{"compound": "AgAuBi8", "space_group": "C222", "system": "on the lattice of AgAuSn8", "method": "LDA", "computed energy band gap [eV]": 0.00}
{"compound": "B4VW", "space_group": "Pmmm", "system": "-2% uniaxial strain along [100]", "method": "r2SCAN+SOC", "computed energy band gap [eV]": 0.00}
{"compound": "Ge7P16Si", "space_group": "R-3", "method": "HSE06", "computed energy band gap [eV]": 0.00}
{"compound": "Li4IrAuIn2", "space_group": "P-6m2", "system": "on the lattice of Mg4IrAuIn2", "method": "HSE06", "computed energy band gap [eV]": 0.00}
{"compound": "Ag2SiS3", "space_group": "Cc", "system": "on the lattice of Ag2GeS3", "method": "HSE06", "computed energy band gap [eV]": 2.30}
{"compound": "Fe3MnNi3Pt", "space_group": "Cm", "method": "HSE06", "remark": "not the ground state", "computed energy band gap [eV]": 0.00}
{"compound": "CdPb3Se4", "space_group": "Amm2", "system": "at 2 GPa", "method": "evGW0@PBEsol", "computed energy band gap [eV]": 0.67}
{"compound": "Au7Si", "space_group": "Fm-3m", "method": "r²SCAN", "computed energy band gap [eV]": 0.00}
{"compound": "HfZrNbSb", "space_group": "I4/mmm", "method": "HSE06", "computed energy band gap [eV]": 0.00}
{"compound": "Bi2Cl8Hg3S2", "space_group": "C2/m", "system": "-0.8% biaxial strain in the (100) plane", "method": "HSE06@PBE", "computed energy band gap [eV]": 4.04, "observed": "unstrained Bi2Cl8Hg3S2 (C2/m): band gap 3.26 eV (optical measurement)"}
{"compound": "Sb4Te3", "space_group": "R-3m", "system": "+5.4% shear strain between [11-20] and [0001]", "method": "HSE06", "computed energy band gap [eV]": 0.00}
{"compound": "C2H8ClN5O", "space_group": "P-1", "system": "-4.5% uniaxial strain along [001]", "method": "optB86b-vdW", "computed energy band gap [eV]": 4.36}